Computed values

Crystal; Space group; Theory; Remark; Result; observed
thulium phosphate; I4_1/amd; HSE06 hybrid DFT; the highest of several in any direction; ωLO(Γ) 1211 cm⁻¹; -
wulfenite (PbMoO4); I41/a; RPBE; the highest polar mode's; zone-center TO phonon frequency 735 cm⁻¹; -
perovskite barium stannate; -; r2SCAN0; -; "G (polycrystalline average) 111 GPa; E (polycrystalline average) 275 GPa; orientation-averaged Poisson's ratio 0.238; elastic tensor component C11 319 GPa; elastic tensor component C12 102 GPa; elastic tensor component C13 102 GPa"; shear modulus = 99.9 GPa (polycrystal, 95% dense, ultrasonic pulse-echo), Young's modulus = 244 GPa (ceramic, 298 K, 95% dense), Poisson's ratio = 0.22 (cubic, ceramic)
alpha-strontium metatantalate; -; DFT (PBE); -; average volume per atom 13.5 Å3/atom; volume = 13.12 Å³/atom (diffraction)
Heusler Ni2HfAl; Fm-3m; B3LYP; -; m_spin(Ni) 0.00 μB; -
lithium zinc phosphide; F-43m; r2SCAN0; -; calculated lowest direct bandgap 3.54 eV; -
B20 manganese monosilicide; -; revPBE; -; unit-cell edge length a 4.538 angstrom; a = 4.557 Å (cubic)
La2O2Te; I4/mmm; optB88-vdW; -; average volume per atom 22.3 Å3/atom; volume = 22.13 Å³/atom (diffraction)
Mg3Al2Si3O12; Ia-3d; revPBE+D3; -; "elastic tensor component C33 288 GPa; elastic tensor component C44 91.4 GPa; elastic tensor component C66 91.4 GPa"; C44 = 91.6 GPa (garnet, Brillouin scattering)
matlockite-type bismuth oxybromide; -; HSE06+D3; -; calculated band gap 3.01 eV; band gap = 2.75 eV (indirect)
inverse spinel CuFe2O4; Imma; RPBE; -; "m_spin(Cu) 0.50 μB; m_spin(Fe) 3.57 μB"; -
cubic pyrochlore silver antimonate; -; r2SCAN0; -; formation energy -1.18 eV/atom; -
Heusler Ru2MnSi; Fm-3m; revPBE; -; m_spin(Mn) 3.00 μB; -
CdSc2S4 thiospinel; -; PBE0; -; formation energy -1.79 eV/atom; -
zinc-blende ZnS; F-43m; BLYP; -; unit-cell edge length a 5.542 angstrom; a = 5.41 Å (quoted from Landolt-Börnstein)
monoclinic sodium nickel oxide; -; r2SCAN+D4; -; "elastic tensor component C33 218 GPa; elastic tensor component C44 74.8 GPa; elastic tensor component C66 89.6 GPa"; -